DFT results

Calculations on CoPdCu2N in P4/mmm, No. 123 (under biaxial strain of -4.5% in the (001) plane) with PET-OMat-S (machine-learned potential) yield a lowest Γ-point phonon frequency excluding acoustic modes (imaginary reported as negative) of 137.3 cm^-1.
Calculations on InGa4P5 in I-4m2 with vdW-DF-cx yield a computed minimum direct band gap of 1.328 eV.
With WC, we obtain for hcp aluminium a density of electronic states g(E) within roughly 0.2 eV on either side of the Fermi level of 0.410 states/eV per atom, a mean magnitude of the group velocity on the Fermi surface of 14.99 10⁵ m/s, a direction-averaged Drude plasma frequency of 12.74 eV, a bare in-plane plasma frequency ωp,ab of 12.49 eV, an intraband plasma energy for polarisation parallel to the c axis of 13.23 eV and a product of resistivity and electron mean free path, averaged over directions of 4.768 10⁻¹⁶ Ω m². Experimentally, Al (Fm-3m) has a plasma energy of 14.8 eV, a plasma energy of 15 eV, a plasma energy of 14.9 eV and a product of resistivity and mean free path of 7.6 10⁻¹⁶ Ω m² (single crystal, by Fuchs' model, residual resistivity against thickness).
With HSE06, we obtain for Be2Mg2STe3 in Pmm2 a lowest Γ-point phonon frequency excluding acoustic modes (imaginary reported as negative) of 41.36 cm^-1.
With PBEsol, we obtain for HfZrTi2N4 in Pmmm a lowest Γ-point phonon frequency excluding acoustic modes (imaginary reported as negative) of 116.1 cm^-1, a λep of 0.828 and an electronic mean free path at room temperature of 3.690 nm.
With GFN1-xTB (tight binding), we obtain for 2H-SiC in P63mc (+1.6% uniaxial strain along [1-100], other dimensions held) a computed energy band gap of 2.72 eV. Experimentally, unstrained SiC (2H, P63mc) has a band gap of 3.2 eV.
With PBEsol, we obtain for Pd2AuAgSn in P3m1, No. 156 (fixed Pd2AuInSn cell) a density of electronic states g(E) within roughly 0.2 eV on either side of the Fermi level of 0.453 states/eV per atom, a direction-averaged Drude plasma frequency of 6.055 eV, a bare in-plane plasma frequency ωp,ab of 6.466 eV, an intraband plasma energy for polarisation parallel to the c axis of 5.136 eV, a product of resistivity and electron mean free path, averaged over directions of 11.14 10⁻¹⁶ Ω m² and a ρλ perpendicular to the c-axis of 10.08 10⁻¹⁶ Ω m².
With PET-OMat-S (machine-learned potential), we obtain for Hf2ZnGa in Amm2, No. 38 a bulk modulus K of 114 GPa.
Calculations on TaMoRuPt in Pmmm, No. 47 with HSE06 yield a density of electronic states g(E) within roughly 0.2 eV on either side of the Fermi level of 0.524 states/eV per atom and a mean magnitude of the group velocity on the Fermi surface of 7.607 10⁵ m/s.
With HSE06, we obtain for open-framework elemental silicon (Si24) (under biaxial strain of -0.5% in the (010) plane) an average volume per atom of 21.5 A^3/atom. Experiment gives unstrained Si (Fd-3m) a volume of 20.02 Å³/atom (300 K, diffraction).
With PBE0, we obtain for LiAg3Sr4As4 in I-42m, No. 121 a computed energy band gap of 1.22 eV.
With LDA, we obtain for KIF2 in P6_3/mmc, No. 194 an average volume per atom of 23.3 A^3/atom.
Calculations on Sn3Si7 in I-4m2, No. 119 ((001)-plane biaxial strain: -1.5%, cell clamped out of plane) with PBEsol yield a lowest Γ-point phonon frequency excluding acoustic modes (imaginary reported as negative) of 21.28 cm^-1.
Calculations on MgZn3O4 in Amm2 with r2SCAN yield an average volume per atom of 12.4 A^3/atom.
With PET-MAD-S 1.6 (machine-learned potential), we obtain for CdZn5S4Te2 in P3m1, No. 156 (remark: without LO-TO splitting) a highest-frequency Γ mode without LO–TO splitting of 331 cm^-1.
Calculations on Zn3TeS2 in I2_12_12_1, No. 24 with PBEsol yield a polycrystalline shear wave velocity of 2.494 km s⁻¹ and an elastic-constant Debye temperature TD of 307.1 K.
Calculations on YAgTe2 in C2/m with r2SCANh yield a computed energy band gap of 1.37 eV.
With r2SCAN, we obtain for Ag5BrI4 in I4/mmm, No. 139 (remark: doubtful: two programs disagree under PBEsol) a birefringence (ne − no) of 0.002.
With LAK, we obtain for HfSi2C3 in Pmm2 a directionally averaged hole effective mass (harmonic mean) of 1.076 m₀.
With r2SCAN+SOC, we obtain for VMo5Ge2 in P-4m2 (on the lattice of TiMo5Ge2) a density of electronic states g(E) within roughly 0.2 eV on either side of the Fermi level of 0.527 states/eV per atom.
With r2SCAN, we obtain for VIr2Rh in P4/mmm (+1% biaxial strain in the (110) plane) (remark: without LO-TO splitting) a highest-frequency Γ mode without LO–TO splitting of 214 cm^-1.
Calculations on CaMg in Pm-3m, No. 221 (fixed CaZn cell) with r2SCAN yield an average nearest-neighbor distance of 3.163 angstrom and an average of the 8 shortest interatomic distances from the Mg site of 3.163 angstrom.
Calculations on Sn3Zn3Te5Se in Cm, No. 8 with r2SCAN+rVV10 (remark: doubtful: the gap is so narrow that the bands may be inverted) yield a directionally averaged hole effective mass (harmonic mean) of 0.211 m₀.
With PET-OMat-S+D3(BJ) (machine-learned potential), we obtain for stannite copper cadmium germanium selenide a lowest Γ-point phonon frequency excluding acoustic modes (imaginary reported as negative) of 35.99 cm^-1.